Calculated properties

ordered Sn₀.₁₂₅Ge₀.₈₇₅ (#156), neutral point defect V_Ge (site 1 of 7), 32-atom cell / PBE / theoretical HOMO-LUMO energy gap ΔE_HL 0.000 eV
WSSe (#156), neutral point defect Se_S (site 3 of 4), 36-atom cell, from the pure elements / PET-OMat-S+D3(BJ) (machine-learned potential) / formation enthalpy 0.55 eV
HfZrTiN₃ (#156), point defect Mo_Ti, under +3% of biaxial strain in the (0001) plane, 1 in 4 / PBEsol / unit cell dimension a 3.230 angstrom / c-axis lattice parameter 7.442 angstrom / ⟨d⟩ from the doped site to its 6 NNs 2.247 angstrom / change in cell volume per atom -0.264 %
Sr₃Zr₂RuO₉ (#164) / PBEsol / N(E) within ~0.4 eV of E_F 0.208 states/eV per atom / near-E_F spin polarization -65.84 % / Hill-averaged shear modulus G_H 87.69 GPa / VRH Young's modulus 225.3 GPa / elastic tensor component C11 287.8 GPa / elastic tensor component C12 109.6 GPa
(010)-oriented TiTaAgAl₃ surface (#38), 6.0 Å film / PBE / theoretical E_gap 0.00 eV
cadmium chromium selenide (#141), point defect Al_Cd, 1 in 4 / r2SCAN / unit cell dimension a 7.608 angstrom / c-axis lattice parameter 10.79 angstrom / ⟨d⟩ from the doped site to its 4 NNs 2.438 angstrom / change in cell volume per atom -1.177 %
ordered Ga₀.₂₅Al₀.₇₅As₀.₂₅Sb₀.₇₅ (#160) / LDA (remark: doubtful: the gap is so narrow that the bands may be crossed or inverted) / theoretical E_gap 0.04 eV
ordered In₀.₆Ga₀.₂Al₀.₂Sb (#160) / PET-OMat-S (machine-learned potential) / compression modulus 39 GPa
(100)-oriented PdNiGeSi surface (#31), 5.2 Å film / r2SCAN (remark: doubtful: it includes the strain energy of another functional's geometry) / E_surf 1.35 J/m²
diphosphorus trisulfide (#2), freestanding sheet, 2 layers / LDA / ionization potential 5.69 eV
ZrSSe (P3m1), sheet, 2 layers / MACE-MPA-0+D3(BJ) (machine-learned potential) / energy of cleavage 0.44 J/m²
B1 silicon carbide / LDA (remark: doubtful) / N(E) within ~0.4 eV of E_F 0.127 states/eV per atom
(100)-oriented tetragonal germanium oxide surface, 4.4 Å film / HSE03 / theoretical smallest direct gap 4.241 eV [observed: bulk GeO2 (rutile, P42/mnm): band gap 4.6 eV (single crystal, spectroscopic ellipsometry)]
(112̄0)-oriented hexagonal tantalum diboride surface, 6.2 Å film / PBEsol / E_surf 2.69 J/m²
ordered Mg₀.₅Zn₀.₅WO₄ (#3), point defect Ta_W (site 2 of 2), 1 in 4 / LAK / total spin moment m_s of the cell 1 μB / max. atomic spin moment m_s 0.126 μB
barium antimonate (#162) / r2SCAN / V/N 15.8 Å³/atom [observed: volume 15.59 Å³/atom (294 K, diffraction)]